Computed values

We ran PBE+D3(BJ) on NbWSe4 (space group P-3m1) and found that its density of states within about 0.4 eV of the Fermi level is 0.384 states/eV per atom.

We ran AM05 on InN4Sc3 (space group I4/mmm) and found that its calculated smallest direct gap is 0.599 eV.

When TiCoSb (F-43m) is measured, a = 5.883 Å (C1b half-Heusler, X-ray powder diffraction). When half-Heusler TiCoSb (space group F-43m) is calculated with DFT (PBEsol), the lattice constant a is 5.817 Å, the density is 7.711 g/cm³, the mean distance to the nearest neighbour is 2.519 Å, the shortest distance from Ti to its first shell of neighbours is 2.519 Å and the longest distance from Ti to its first shell of neighbours is 2.519 Å.

We ran DFT (PBE) on CaGa4O7 (space group C2/c) (-1% biaxial strain in the (001) plane) and found that its longest distance from Ca to its first shell of neighbours is 2.355 Å and its strain normal to the (001) plane is 0.774 %.

We ran DFT (PBE) on Mo2N3Ti (space group P-3m1) (+6.75% shear strain between [0001] and [11-20]) and found that its calculated band gap is 0.00 eV.

When NaNi2O4Sb (space group P4/nmm) is calculated with PBE+U, the largest spin moment on one atom is 1.780 μB.

We ran DFT (PBEsol) on Ga2AsSb (space group P-4m2) (at 0.5 GPa) and found that its change in volume is -0.884 %.

We ran DFT (PBEsol) on BaO6SrTi2 (space group I4mm) (+3.6% shear strain between [100] and [001]) (remark: doubtful: the cells may differ in a second way, such as a distortion that only some of them made, so their differences needn't come from the stated change) and found that its hole mass (harmonic mean over directions) is 1.210 m_e, its energy relative to the unstrained cell is 4.945 meV/atom and its shear stress is 3.850 GPa.

We ran hybrid DFT (HSE06) on a sheet of HfS3 (+2.4% biaxial strain in its plane) and found that its calculated smallest direct gap is 2.101 eV.

In experiments on unstrained In2S6Zn3 (P3m1), the band gap is 2.8 eV (optical absorption). When In2S6Zn3 (space group P3m1) (+2.25% uniaxial strain along [1-100], other dimensions held) is calculated with r²SCAN+D3(BJ), the calculated smallest direct gap is 0.272 eV.

We ran rev-vdW-DF2 on AlBP2 (space group Pmma) and found that its density is 2.151 g/cm³, its mean distance to the nearest neighbour is 1.970 Å, its lattice constant a is 6.956 Å, its lattice constant b is 3.477 Å, its lattice constant c is 6.369 Å and its mean distance from the P site to its first shell of neighbours is 1.913 Å.

We ran DFT (PBE) on a sheet of SnSe2 (+1.2% biaxial strain in its plane) and found that its electron affinity is 5.32 eV.

We ran DFT (LDA) on BaBiClO2 (space group Cmcm) and found that its bulk modulus is 50 GPa.

We ran DFT (PBE) on C2Ge2HfSi3 (space group P3m1) and found that its density of states within about 0.2 eV of the Fermi level is 0.329 states/eV per atom.

We ran DFT (PBEsol) on AlLaNi (space group P-62m) and found that its density of states within about 0.2 eV of the Fermi level is 0.741 states/eV per atom.

We ran DFT (PBEsol) on Ti4N4SO (space group Cm) and found that its shortest distance from Ti to its first shell of neighbours is 1.815 Å and its longest distance from Ti to its first shell of neighbours is 1.916 Å.

When Ba4O12PbZr3 (space group Im-3m) is calculated with DFT (LDA), the formation energy is -3.29 eV/atom.

We ran PBE+D3(BJ) on SSe5TiZr2 (space group Cm) (-1% uniaxial strain along [010]) and found that its volume is 22.5 Å³/atom.

When FeSb (space group Cmcm) (-1.6% biaxial strain in the (001) plane) is calculated with DFT (PBEsol), the density of states within about 0.4 eV of the Fermi level is 0.841 states/eV per atom, the largest spin moment on one atom is 1.349 μB, the energy relative to the unstrained cell is 6.165 meV/atom and the mean in-plane stress, positive in tension is -3.669 GPa.

We ran DFT (r2SCAN) on MoSi8VW2 (space group P2/m) (+1% biaxial strain in the (010) plane) and found that its longest distance from V to its first shell of neighbours is 2.615 Å and its strain normal to the (010) plane is -0.305 %.

When Cd2STe (space group P3m1) (-0.75% biaxial strain in the (0001) plane) is calculated with hybrid DFT (HSE06), the calculated smallest direct gap is 0.648 eV.

Experimentally, O3PbSn (Fd-3m) at ambient pressure has a band gap of 2.8 eV (powder, UV-vis diffuse reflectance). When cubic perovskite O3PbSn (at 3 GPa) is calculated with HSE06@PBE, the calculated smallest direct gap is 4.146 eV.

In experiments on unstrained Mn3AlC (perovskite type, Pm-3m), the ordered moment is 1.25 μB (for Mn). We ran DFT (PBEsol) on Mn3AlC (space group Pm-3m) (-2.4% uniaxial strain along [110]) and found that its density of states within about 0.2 eV of the Fermi level is 0.770 states/eV per atom, its spin polarisation near the Fermi level is -40.85 % and its largest spin moment on one atom is 1.322 μB.

When O3ScY (perovskite, Pnma) is measured, the density is 4.931 g/cm³ (from unit-cell volume). We ran DFT (PBEsol) on O3ScY (space group R3c) and found that its density is 4.785 g/cm³, its mean distance to the nearest neighbour is 2.089 Å, its lattice constant a is 5.536 Å, its lattice constant c is 14.27 Å and its mean distance from the Sc site to its 6 nearest neighbours is 2.115 Å.